Simulation summary

compound  space group  measured  functional  result
wurtzite AsIn  P6_3mc, No. 186  AsIn (F-43m): volume 27.79 Å³/atom (diffraction)  LDA  average volume per atom 27.5 Å3/atom
GaInNSb  Pmn2_1, No. 31  -  SevenNet-0 (machine-learned potential)  lowest zone-center optical phonon frequency (negative if imaginary) 16.17 cm^-1